How well do first-principles methods describe NiAs2O6 (P-31m)?

Lattice constant a. Calculations give 4.801 Å with DFT (PBEsol) and 4.851 Å with DFT (PBE). Experiment gives 4.758 Å (neutron powder diffraction).

Lattice constant c. Calculations give 4.482 Å with DFT (PBE) and 4.387 Å with DFT (PBEsol). Experiment gives 4.435 Å (neutron powder diffraction).

Néel temperature. Calculations give 19 K with r2SCAN+U and 31 K with r2SCAN linear response, Monte Carlo. In the lab it is 30 K.